With PET-OMat-S (machine-learned potential), we obtain for Co2PtNi (Cmmm) a volume of 12.3 Å³/atom. With LDA, we obtain for moly disilicide (MoSi<sub>2</sub>) (Fm-3m, #225) a volume of 16.0 Å³/atom. As measured, MoSi2 (I4/mmm) has a volume of 13.42 Å³/atom (diffraction). With PBEsol, we obtain for fluorite-type CoSi2 (Fm-3m) (+0.8% biaxial strain in the (001) plane) a volume of 12.6 Å³/atom. Measurements on unstrained CoSi2 (Fm-3m) find a volume of 12.87 Å³/atom (diffraction). With PET-OMat-S (machine-learned potential), we obtain for Pd<sub>4</sub>SnN<sub>4</sub> (P-43m, #215) a volume of 14.6 Å³/atom. With PET-OMat-S (machine-learned potential), we obtain for Si<sub>2</sub>CGe (P3m1, #156) a volume of 15.8 Å³/atom. Calculations on ordered In<sub>0.5</sub>Ga<sub>0.5</sub>ClBr (C2/m, #12) (-1% biaxial strain in the (100) plane) with rev-vdW-DF2 yield a volume of 26.8 Å³/atom. Calculations on TiTaSi<sub>4</sub> (P2<sub>1</sub>/m, #11) with LDA yield a volume of 14.1 Å³/atom. Calculations on InAsS<sub>2</sub> (P-6m2, #187) with rVV10 yield a volume of 24.5 Å³/atom. With SevenNet-l3i5 (machine-learned potential), we obtain for Ni<sub>2</sub>Cu<sub>2</sub>N (P4/mmm, #123) (+1.6% uniaxial strain along [110]) a volume of 10.9 Å³/atom. Calculations on molybdenum sulfoselenide (MoSeS) (P-6m2, #187) (+0.75% biaxial strain in the (0001) plane) with PBE+D3(BJ) yield a volume of 18.7 Å³/atom. With PBEsol, we obtain for Sr<sub>3</sub>HfSnO<sub>7</sub> (I4mm, #107) (+0.75% biaxial strain in the (001) plane) a volume of 14.5 Å³/atom. With PBEsol, we obtain for LiAgIn<sub>2</sub>Se<sub>4</sub> (I-4, #82) a volume of 26.5 Å³/atom. Calculations on In<sub>3</sub>Al<sub>3</sub>P<sub>5</sub>As (Pmm2, #25) with PBE yield a volume of 23.9 Å³/atom. Calculations on Ba<sub>2</sub>SnTiO<sub>6</sub> (Pmm2, #25) with rigid-ion Morse (force field) (remark: doubtful) yield a volume of 13.4 Å³/atom. Calculations on aluminium nitride (AlN) (F-43m, #216) with PBE yield a volume of 10.7 Å³/atom. Experiment gives AlN (P63mc) a volume of 10.43 Å³/atom (diffraction). With MACE-MPA-0 (machine-learned potential), we obtain for Cd2Zn4S3Te3 (Cm) (+3% biaxial strain in the (001) plane) a volume of 27.4 Å³/atom. With r2SCAN+D3(BJ), we obtain for NbReS<sub>4</sub> (P-6m2, #187) a volume of 18.5 Å³/atom. Calculations on niobium hemicarbide (Nb<sub>2</sub>C) (P-3m1, #164) with PET-MAD-S 1.6 (machine-learned potential) yield a volume of 14.2 Å³/atom. With PBE, we obtain for In<sub>2</sub>Ga<sub>2</sub>AsBi<sub>3</sub> (Imm2, #44) (at 0.5 GPa) a volume of 29.2 Å³/atom. With SevenNet-0 (machine-learned potential), we obtain for Cd<sub>2</sub>ZnTe<sub>3</sub> (Cmc2<sub>1</sub>, #36) (-1% biaxial strain in the (010) plane) a volume of 33.7 Å³/atom. With PBEsol, we obtain for ScCu2InO4 (C2/m) a volume of 13.2 Å³/atom. Calculations on ZrSi<sub>3</sub>O<sub>8</sub> (Pm, #6) with PBEsol yield a volume of 14.0 Å³/atom. Calculations on CoNiAl<sub>2</sub> (P4/mmm, #123) (at 16 GPa) with r²SCAN yield a volume of 10.7 Å³/atom. Calculations on TiVCo<sub>2</sub>Si<sub>2</sub> (P2<sub>1</sub>/m, #11) with PBE yield a volume of 12.5 Å³/atom. Calculations on GaY<sub>3</sub>N<sub>4</sub> (P-43m, #215) with revPBE yield a volume of 17.0 Å³/atom. With EAM (force field), we obtain for Mo5Ag2 (Fmmm) a volume of 16.3 Å³/atom. With optB88-vdW, we obtain for HfNbSi<sub>2</sub>C<sub>4</sub> (P3m1, #156) (+0.75% uniaxial strain along [0001]) a volume of 13.1 Å³/atom. With GFN1-xTB (tight binding), we obtain for Ga<sub>5</sub>N<sub>4</sub>As (I-4m2, #119) a volume of 14.9 Å³/atom. Calculations on PdS2 (I41/amd) with SevenNet-l3i5 (machine-learned potential) yield a volume of 21.8 Å³/atom. As measured, PdS2 (Pbca) has a volume of 18.99 Å³/atom (diffraction). With PBE+U, we obtain for Na<sub>3</sub>Tl<sub>3</sub>CoO<sub>4</sub> (P6<sub>3</sub>mc, #186) a volume of 17.6 Å³/atom. Calculations on PbTiO<sub>2</sub>Se (P4/mmm, #123) with r²SCAN yield a volume of 16.5 Å³/atom. Calculations on InSbTe<sub>3</sub> (R3m, #160) with PBE+D3(BJ) yield a volume of 30.8 Å³/atom.